In experiments on VMnAs (P4/nmm), the volume is 14.97 Å³/atom (diffraction). VMnAs [P4/nmm] was studied in PET-OMat-S (machine-learned potential), where its mean atomic volume equals 14.2 A^3/atom.
Within rVV10, Ti3Te2 [I4/mmm, #139] is found to have a mean atomic volume of 22.5 A^3/atom.
B3Sb2P [Cmc21, #36] was studied in PBEsol, where its mean atomic volume equals 15.4 A^3/atom.
SrPdPt2O6 [Cmmm] (+3% biaxial strain in the (100) plane) was studied in PBEsol, where its mean atomic volume equals 12.6 A^3/atom.
Co2NiIn2 [R3m] was studied in optPBE-vdW (remark: doubtful: it relaxed to a cell whose proportions differ from the given one's by over 8%), where its mean atomic volume equals 16.0 A^3/atom.
Zr4AlAsN2 [P-6m2] was studied in SCAN, where its mean atomic volume equals 16.1 A^3/atom.
BaCaZn [P4/mmm, #123] was studied in PET-MAD-S 1.6 (machine-learned potential), where its mean atomic volume equals 36.4 A^3/atom.
Within PET-MAD-S 1.6 (machine-learned potential), BaAu2SiSe4 [I222, #23] is found to have a mean atomic volume of 27.4 A^3/atom.